Computed values

Sc₂ZnAl₃ in R3̄m, #166 | DFT (PBEsol) | D(E) averaged from about 0.2 eV below to about 0.2 eV above E_F 0.719 states/eV per atom
Eu2PdPtGe6 in Amm2 | DFT (PBEsol) | magnetic moment 1.35 μB/atom
ErHBr₂ in P6₃/mmc, #194 | rVV10 | length of lattice vector a 3.845 Å | unit cell dimension c 13.79 Å | ρ 6.172 g/cm^3 | average nearest-neighbor distance 2.577 Å
WSSe in P6̄m2, #187, +2.4% [11̄00]/[0001] shear strain | HSE06+D3 | calculated lowest direct bandgap 1.344 eV | strain energy E_s 0.488 meV/atom | τ 0.318 GPa [experiment: WSSe (alloy, P63/mmc): optical gap = 1.77 eV (1 layer, micro-photoluminescence peak)]
LiSnF₃ in R3m, #160, fixed LiGeF₃ cell | MS1 | calculated lowest direct bandgap 4.398 eV
KAl2NbO6 in R3 | DD-RSH-CAM | calculated bandgap 6.24 eV
Al₂BAs₃ in P3m1, #156, uniaxial strain ∥ [0001]: +0.5% | PET-OMAD-S (machine-learned potential) | average lattice thermal conductivity at 300 K 29.12 W/m-K | in-plane (⊥ c) lattice thermal conductivity at 300 K 31.39 W/m-K | κ_ph ∥ c at 300 K 24.58 W/m-K | isotropic average of the lattice thermal conductivity tensor at 300 K in the absence of isotopic disorder 29.29 W/m-K
BaZn₂Ni in R3m, #160 | DFT (PBEsol) | single-crystal elastic constant C13 22.21 GPa | single-crystal elastic constant C33 80.18 GPa | single-crystal elastic constant C44 6.77 GPa | polarization-averaged intraband plasma energy 4.701 eV | free-carrier plasma energy in the ab plane 5.253 eV | c-axis Drude plasma frequency 3.335 eV
BaSr₂In₃Sn₃H₃ in R3, #146 | PBEsol+D3(BJ) | formation enthalpy -0.50 eV per atom
CaIn2SnO6 in R3, -0.75% biaxial strain in the (10-10) plane | MACE-MPA-0 (machine-learned potential) | volume 13.4 Å³/atom
AgHg₂InS₄ in I4̄2m, #121, uniaxial strain ∥ [001]: +1% | PET-MAD-S 1.6 (machine-learned potential) | lowest optical phonon frequency at Γ (imaginary shown as negative) 17.27 cm^-1
VNi₅ in C2/m, #12 | MEAM (force field) | volume 11.7 Å³/atom